## L12 Ni<sub>3</sub>Ge
PET-OMAD-S (machine-learned potential) results
longitudinal sound velocity v<sub>l</sub> (polycrystalline): 5.934 km s⁻¹
speed of sound (shear waves, polycrystal): 3.142 km s⁻¹
elastic Debye temperature θ<sub>D</sub>: 471.1 K

## alpha-yttrium dicarbide
PW91 results
average volume per atom: 14.0 Å^3/atom
expt.: volume 13.95 Å³/atom (diffraction)

## ordered Ge<sub>0.5</sub>Si<sub>0.5</sub>C (P-6m2), -3% uniaxial strain along [1-100], other dimensions held
DFT (LDA) results
remark: doubtful
reciprocal of the direction-averaged inverse hole effective mass: 0.486 m_e

## LuIn3 (Pm-3m)
DFT-PBE results
density of states within about 0.2 eV of the Fermi energy: 0.423 states/eV per atom

## fluorite-type cobalt disilicide (Fm-3m)
RPBE results
density of states within about 0.2 eV of the Fermi energy: 0.356 states/eV per atom
average v<sub>F</sub>: 7.293 10⁵ m/s
directionally averaged bare plasma frequency: 6.296 eV
bulk resistivity × MFP, directional mean: 9.380 10⁻¹⁶ Ω m²
expt.: plasma energy 5.8 eV (optical)

## B19 WIr (Pmma), +1.5% biaxial strain in the (001) plane, other dimensions held
DFT (LDA) results
computed energy gap: 0.00 eV

## alpha-tantalum hemicarbide (P-3m1), at 6 GPa
PET-OMAD-S (machine-learned potential) results
bulk elastic modulus: 259 GPa

## InAlNSb (R3m)
vdW-DF-cx results
density of states within about 0.2 eV of the Fermi energy: 0.222 states/eV per atom

## Sc<sub>2</sub>InN<sub>3</sub> (P-3m1)
optB88-vdW results
average volume per atom: 12.1 Å^3/atom

## lead titanate (P4mm), +1.5% biaxial strain in the (001) plane
DFT-PBEsol results
average volume per atom: 12.5 Å^3/atom
expt.: unstrained PbTiO3 (P4mm): volume 12.67 Å³/atom (158 K, diffraction)

## θ-TaN (P-6m2), +1.5% uniaxial strain along [0001]
DFT-PBE results
average volume per atom: 11.1 Å^3/atom
expt.: unstrained TaN (P-6m2): volume 10.78 Å³/atom (diffraction)

## rock-salt calcium selenide, +1.5% uniaxial strain along [001]
hybrid DFT (HSE06) results
computed minimum direct band gap: 4.075 eV
expt.: unstrained CaSe (NaCl type, Fm-3m): smallest direct gap 4.9 eV (single crystal, 2 K, direct gap at X point)

## ordered Ga<sub>0.5</sub>Al<sub>0.5</sub>P (P-4m2), +3.6% biaxial strain in the (110) plane
DFT-PBEsol results
reciprocal of the direction-averaged inverse hole effective mass: 0.246 m_e
arithmetic mean of the Voigt and Reuss shear moduli: 47.36 GPa
Hill-averaged Young's modulus: 117.0 GPa
strain-induced change in total energy: 19.64 meV/atom
Poisson's ratio (Voigt–Reuss–Hill average): 0.235

## TiNbC<sub>2</sub> (P4/mmm)
DFT-PBEsol results
formation energy: -0.81 eV atom⁻¹

## dolomite CaMgC<sub>2</sub>O<sub>6</sub> (R-3), at 4 GPa
PET-OMAD-S (machine-learned potential) results
arithmetic mean of the Voigt and Reuss shear moduli: 47.42 GPa
Hill-averaged Young's modulus: 124.8 GPa
elastic stiffness c11: 229.5 GPa
elastic stiffness c12: 88.05 GPa
elastic stiffness c13: 77.39 GPa
elastic stiffness c33: 125.9 GPa
expt.: CaMgC2O6 (R-3) at ambient pressure: C11 205 GPa (ultrasonic); CaMgC2O6 (dolomite, R-3) at ambient pressure: shear modulus 45 GPa (isotropic polycrystalline average), Young's modulus 116.6 GPa, C12 71 GPa, C13 57.4 GPa, C33 113 GPa (298 K)

## hcp Cd (P63/mmc), +1.6% uniaxial strain along [0001]
DFT-PBEsol results
room-temperature resistivity: 13.1 micro-ohm cm
expt.: unstrained Cd (hexagonal, P63/mmc): resistivity 7.7 μΩ cm